{"compound": "L12 Ni3Fe", "method": "DFT (PBE)", "volume [Å³ per atom]": 11.1, "experiment": "volume = 11.14 Å³/atom (diffraction)"}
{"compound": "trigonal Te", "space_group": "P3221", "system": "at 1 GPa", "method": "SevenNet-l3i5+D3(BJ) (machine-learned potential)", "remark": "doubtful: it relaxed to a cell whose proportions differ from the given one's by over 8%", "volume [Å³ per atom]": 30.5, "experiment": "Te (P3121) at ambient pressure: volume = 33.94 Å³/atom (diffraction)"}
{"compound": "orthorhombic WMo2ReS8", "space_group": "Pmm2, no. 25", "system": "+1.5% [001] uniaxial strain", "method": "PBE+D3(BJ)", "density of states within about 0.4 eV of the Fermi level [states/eV per atom]": 0.234, "energy relative to the unstrained cell [meV/atom]": 2.111, "uniaxial stress, positive in tension [GPa]": 2.672}
{"compound": "monoclinic Cu2NiZr2F14", "space_group": "C2/m, no. 12", "method": "PBE+U", "energy of formation [eV per atom]": -3.10}
{"compound": "monoclinic RbYAl8", "space_group": "C2/m, no. 12", "system": "(010) biaxial strain, ε∥ = +1.5%, ε⊥ = 0", "method": "DFT-LDA", "mean distance to the nearest neighbour [Å]": 2.743, "shortest distance from Rb to its first shell of neighbours [Å]": 3.411, "longest distance from Rb to its first shell of neighbours [Å]": 4.350}
{"compound": "NaLi3H4", "space_group": "Pmmm", "method": "DFT (PBE)", "bulk modulus [GPa]": 32}
{"compound": "trigonal CdHgZn2Se4", "space_group": "P3m1, no. 156", "method": "DFT (PBEsol)", "elastic constant C44 [GPa]": 15.67}
{"compound": "tetragonal ZrGeO4", "space_group": "P-4m2, no. 115", "method": "DFT (PBE)", "mean electron mass [electron masses]": 0.26}
{"compound": "orthorhombic HfTi2NbSi8", "space_group": "Amm2, no. 38", "method": "r2SCAN+rVV10", "density of states within about 0.4 eV of the Fermi level [states/eV per atom]": 0.308}
{"compound": "monoclinic InAl3O6", "space_group": "Cm, no. 8", "method": "BLYP", "mean electron mass [electron masses]": 0.34}
{"compound": "tetragonal Ge4S2SeTe", "space_group": "I-4m2, no. 119", "method": "r2SCAN meta-GGA", "lattice constant a [Å]": 5.632, "lattice constant c [Å]": 11.16, "density [g/cm³]": 5.266, "mean distance to the nearest neighbour [Å]": 2.704}
{"compound": "monoclinic SiC", "space_group": "Cm, no. 8", "method": "DFT (PBEsol)", "density of states within about 0.2 eV of the Fermi level [states/eV per atom]": 0.172}
{"compound": "orthorhombic Ta2O5", "space_group": "Pmm2, no. 25", "system": "(001) in-plane biaxial strain of -0.8%", "method": "SevenNet-l3i5 (machine-learned potential)", "remark": "doubtful", "energy relative to the unstrained cell [meV/atom]": 1.890, "mean in-plane stress, positive in tension [GPa]": -2.645}
{"compound": "rhombohedral AlInO3", "space_group": "R-3c, no. 167", "method": "SevenNet-0 (machine-learned potential)", "remark": "without LO-TO splitting", "top optical phonon [cm⁻¹]": 654}
{"compound": "monoclinic Sn3TeSSe4", "space_group": "Cm, no. 8", "system": "in the Pt3TeSSe4 lattice", "method": "DFT (PBEsol)", "calculated band gap [eV]": 0.00}
{"compound": "cubic Cd4TeS3", "space_group": "P-43m, no. 215", "system": "+1.6% [111] uniaxial strain", "method": "HSE06 hybrid DFT", "calculated smallest direct gap [eV]": 1.394}
{"compound": "InAl2BP4", "space_group": "P3m1", "system": "+1.5% uniaxial strain along [0001]", "method": "PBEsol+D3(BJ)", "energy relative to the unstrained cell [meV/atom]": 2.593, "uniaxial stress, positive in tension [GPa]": 2.998}
{"compound": "trigonal Cd2STe", "space_group": "P3m1, no. 156", "method": "PBE+D4", "remark": "doubtful: the gap is so narrow that the bands may be crossed or inverted", "calculated smallest direct gap [eV]": 0.072}
{"compound": "Ru5Pt", "space_group": "Pmmn", "system": "+1.5% biaxial strain in the (001) plane, other dimensions held", "method": "SCAN", "density of states within about 0.4 eV of the Fermi level [states/eV per atom]": 0.945}
{"compound": "hexagonal Hf4GaN3", "space_group": "P6_3/mmc, no. 194", "method": "PET-OMat-S (machine-learned potential)", "shear modulus (Hill average) [GPa]": 118.1, "Young's modulus (Hill average) [GPa]": 293.4, "elastic constant C11 [GPa]": 344.7, "elastic constant C12 [GPa]": 117.5, "elastic constant C13 [GPa]": 117.9, "elastic constant C33 [GPa]": 311.8}
{"compound": "monoclinic BiAsSb6Se12", "space_group": "Pm, no. 6", "method": "PBE+D3(BJ)", "lattice constant a [Å]": 6.960, "lattice constant b [Å]": 4.006, "lattice constant c [Å]": 18.81, "density [g/cm³]": 6.259, "mean distance to the nearest neighbour [Å]": 2.790, "β of the conventional cell [°]": 97.04}
{"compound": "Li2CdSiS4", "space_group": "I-4", "system": "-1% uniaxial strain along [001]", "method": "DFT (PBE)", "static permittivity": 8.0}
{"compound": "AlN", "system": "sheet", "method": "DFT (PBE)", "ionization potential [eV]": 5.32}
{"compound": "CsCl-type ScRu", "system": "(111) in-plane biaxial strain of +1%", "method": "PET-OMAD-S (machine-learned potential)", "remark": "without LO-TO splitting", "top optical phonon [cm⁻¹]": 218}